According to GW (G0W0 from r2SCAN), CsRbGeBr4 (I4mm, tetragonal) has a computed lowest direct band-gap energy E_dir of 2.271 eV. According to HSE06, BaO2 (Cmcm) (-2.4% uniaxial strain along [010]) has a computed lowest direct band-gap energy E_dir of 4.456 eV. According to PBEsol, ordered Sc0.375In0.375Al0.25N (P2/m, monoclinic) (uniaxial [010] strain of -2%) has a computed lowest direct band-gap energy E_dir of 2.247 eV. At the HSE06 level, Ag2ZnSiSSe3 (Cm, monoclinic) shows a computed lowest direct band-gap energy E_dir of 1.635 eV. At the mTASK level, rhombohedral KNbO3 (R3m, rhombohedral) shows a computed lowest direct band-gap energy E_dir of 4.257 eV. According to HSE06, 4H-SiC (P6_3mc, hexagonal) ((10-10)-plane biaxial strain: +3%) has a computed lowest direct band-gap energy E_dir of 4.204 eV. Experimentally, unstrained SiC (3C, F-43m) has a smallest direct gap of 6.0 eV (298 K). At the LAK level, GaAl2BAs4 (Amm2, orthorhombic) (using the GaAl2BP4 cell parameters) shows a computed lowest direct band-gap energy E_dir of 1.009 eV. At the WC level, NaGeO6I (P312) shows a computed lowest direct band-gap energy E_dir of 1.912 eV. At the HSE06 level, YGaO2S (P4mm) shows a computed lowest direct band-gap energy E_dir of 3.295 eV. According to OFR2, ordered Rb0.5Na0.5MgAs (P4mm, tetragonal) has a computed lowest direct band-gap energy E_dir of 1.129 eV. At the HSE06 level, LiBa2CuSb2 (P-6m2, hexagonal) shows a computed lowest direct band-gap energy E_dir of 1.054 eV and a direction-averaged hole mass m_h (harmonic mean) of 0.165 m₀. At the HSE06 level, ordered Sc0.5Al0.5N (Pmc2_1, orthorhombic) (uniaxial [010] strain of +1.5%) shows a computed lowest direct band-gap energy E_dir of 3.230 eV. At the PBEsol level, LiZn2InSe4 (I-42m, tetragonal) shows a computed lowest direct band-gap energy E_dir of 1.401 eV. At the HSE06 level, Pb2AlNbO6 (Pmm2, orthorhombic) shows a computed lowest direct band-gap energy E_dir of 2.840 eV. According to HSE12s, W2SeS2Te (Cm) has a computed lowest direct band-gap energy E_dir of 0.881 eV. At the HISS level, SrLaAuSTe2 (Cmcm, orthorhombic) shows a computed lowest direct band-gap energy E_dir of 1.716 eV. At the Hartree-Fock level, Ba2Zn2O2SeTe (P3m1, trigonal) shows a computed lowest direct band-gap energy E_dir of 7.820 eV. At the WC level, BiAsO4 (I4_1/a, tetragonal) shows a computed lowest direct band-gap energy E_dir of 2.669 eV. At the LC-ωPBE level, In2Al5As4Sb3 (R3m, rhombohedral) (using the Ga2Al5As4Sb3 cell parameters) shows a computed lowest direct band-gap energy E_dir of 4.966 eV. At the r2SCAN0 level, InGaN2 (I-42d) (+0.5% biaxial strain in the (001) plane) shows a computed lowest direct band-gap energy E_dir of 2.330 eV. When In0.5Ga0.5N (alloy, wurtzite, P63mc) is measured, the band gap is 1.75 eV (film, 295 K, optical absorption). According to HSE06, Pb2CdSn2S5 (R-3m, rhombohedral) ((0001)-plane biaxial strain: +0.75%) has a computed lowest direct band-gap energy E_dir of 0.670 eV. At the BLYP level, ordered Hf0.5Ti0.5SiO4 (C222, orthorhombic) (under uniaxial strain of -2.25% in the [010] direction, other dimensions fixed) shows a computed lowest direct band-gap energy E_dir of 2.472 eV. At the MVS level, BaSrCaSeO6 (F-43m) shows a computed lowest direct band-gap energy E_dir of 3.846 eV. At the r2SCAN+D3(BJ) level, GeSiC2 (P-6m2) (-0.5% uniaxial strain along [11-20]) shows a computed lowest direct band-gap energy E_dir of 1.931 eV.